| compound | symmetry | system | functional | remark | result | observed |
|---|---|---|---|---|---|---|
| tetragonal SnSi₃ | P-4m2 | - | PBE0 | - | theoretical bandgap energy 1.44 eV | - |
| tetragonal Rb₂PBr₅ | I4mm | - | PBEsol | - | bulk modulus 12 GPa | - |
| Li2InBiCl6 | R-3 | - | PBEsol | - | lowest optical phonon frequency at Γ (imaginary shown as negative) 41.32 cm⁻¹; ⟨ε∞⟩ 3.730; mean long-wavelength refractive index 1.931; optical anisotropy Δn (ne − no) 0.015 | - |
| trigonal RbZnAlBr₆ | P312 | - | r2SCAN | without LO-TO splitting | highest optical phonon frequency at Γ 308 cm⁻¹ | - |
| trigonal WMo₃Se₄Te₄ | P3m1 | - | HISS | - | theoretical bandgap energy 0.68 eV | - |
| ScRhAu2 | P4/mmm | - | r2SCAN | - | mean atomic volume 16.5 A^3/atom | - |
| GaInS2 | R3m | - | PET-OMAD-S (machine-learned potential) | - | mean atomic volume 21.1 A^3/atom | - |
| orthorhombic ZrRh | Cmcm | - | vdW-DF2 | - | DOS within ~0.2 eV of EF 0.853 states/eV per atom; mean carrier speed at the Fermi energy 3.772 10⁵ m/s | - |
| tetragonal CrNi₂Ag | P4/mmm | at 10 GPa | HSE06 | without LO-TO splitting | highest optical phonon frequency at Γ 319 cm⁻¹ | - |
| orthorhombic Ge₂SiN₄ | Imma | under biaxial strain of -2.25% in the (001) plane, other dimensions fixed | PBEsol+D3(BJ) | - | theoretical smallest direct gap 2.545 eV | - |
| Cu2InAlO4 | C2/m | - | LDA | - | theoretical smallest direct gap 1.157 eV | - |
| rhombohedral La₂OSeF₂ | R-3m | - | PBEsol | - | hole effective mass (harmonic mean over directions) 1.179 m_e; Hill shear modulus 47.34 GPa; aggregate Young's modulus Y (VRH) 122.6 GPa; c11 173.5 GPa; c12 82.63 GPa | - |
| rock-salt scandium nitride | - | - | OFR2 | - | mean atomic volume 11.3 A^3/atom | volume 11.46 Å³/atom (diffraction) |
| trigonal MoSeTe | P-3m1 | - | optB88-vdW | without LO-TO splitting | highest optical phonon frequency at Γ 270 cm⁻¹ | - |
| orthorhombic CaSnO₂ | Pmmn | - | r2SCAN | - | effective mass of electrons 0.41 m_e | - |
| triclinic Rb₂In₂SiGe₃O₁₂ | P1 | - | HSE06 | - | theoretical smallest direct gap 4.434 eV | - |
| tetragonal CuGa₂AsS₂ | I-4m2 | +2% [100] uniaxial strain | HSE06 | - | mean atomic volume 20.5 A^3/atom | - |
| trigonal VTiSiC₃ | P3m1 | - | PBEsol | without LO-TO splitting | highest optical phonon frequency at Γ 781 cm⁻¹ | - |
| tetragonal Li₂BeGeSe₄ | I-4 | - | TM | - | effective mass of electrons 0.66 m_e | - |
| In2TeS4 | C2/m | - | r²SCAN+D3(BJ) | - | theoretical smallest direct gap 1.430 eV | - |
| ilmenite-type SnTiO₃ | - | - | vdW-DF-cx | - | theoretical smallest direct gap 1.625 eV | - |
| monoclinic BaPbS₂ | Pm | - | PET-OMAD-S (machine-learned potential) | - | mean atomic volume 29.6 A^3/atom | - |
| Li3VSe2Te2 | Cmm2 | on the lattice of Li3NbSe2Te2 | HISS | - | lowest optical phonon frequency at Γ (imaginary shown as negative) 39.05 cm⁻¹ | - |
| orthorhombic Mg₂C₃ (magnesium sesquicarbide) | Pnnm | biaxial ε∥ = -3.6%, (001) plane | HSE06 | - | theoretical bandgap energy 2.84 eV | - |
| orthorhombic Y₂Mn₂FeCoGe₄ | C222 | - | r²SCAN+rVV10 | - | magnetic moment 1.09 μB/atom | - |
| ScHf4Cu | P4/mmm | - | PBEsol | - | lowest optical phonon frequency at Γ (imaginary shown as negative) 46.19 cm⁻¹; phonon resistivity ρph perpendicular to c at T = 300 K 73.61 uOhm cm; c-axis electron-phonon resistivity at 300 K 129.2 uOhm cm; λ 0.933; conduction-electron mean free path at 300 K 2.102 nm | - |
| GaAl3N4 | Amm2 | -1.5% biaxial strain in the (001) plane | r2SCAN | - | maximum first-shell bond length around gallium 1.939 Å; (001) out-of-plane strain 1.558 % | - |
| rhombohedral CsScS₂ | R-3m | - | r2SCAN | - | lowest optical phonon frequency at Γ (imaginary shown as negative) 70.55 cm⁻¹; orientation-averaged phonon thermal conductivity at 300 K 4.223 W/m·K; lattice contribution to the thermal conductivity normal to the c axis at 300 K 4.874 W/m·K; c-axis κ_lat at 300 K 2.920 W/m·K; orientation-averaged phonon thermal conductivity at 300 K for isotopically pure material 4.232 W/m·K | - |
| orthorhombic WPd₂ | Immm | biaxial ε∥ = +2%, (001) plane | PBEsol | - | lowest optical phonon frequency at Γ (imaginary shown as negative) 108.6 cm⁻¹ | - |
| orthorhombic WNbTe₄ | Amm2 | - | r2SCAN | - | DOS within ~0.4 eV of EF 0.463 states/eV per atom | - |
| orthorhombic Ag₂Bi₂SeSF₄ | Amm2 | - | HSE06 | - | theoretical density 6.413 g/cm^3; average nearest-neighbor distance 2.349 Å; length of lattice vector a 7.225 Å; cell length b 3.900 Å; c 15.08 Å; mean nearest-neighbour (NN) distance of sulfur for a coordination number of 2 2.357 Å | - |
| monoclinic Sr₂GeO₄ (strontium orthogermanate) | P2₁/m | at 6 GPa | rigid-ion Morse (force field) | - | mean atomic volume 14.9 A^3/atom | - |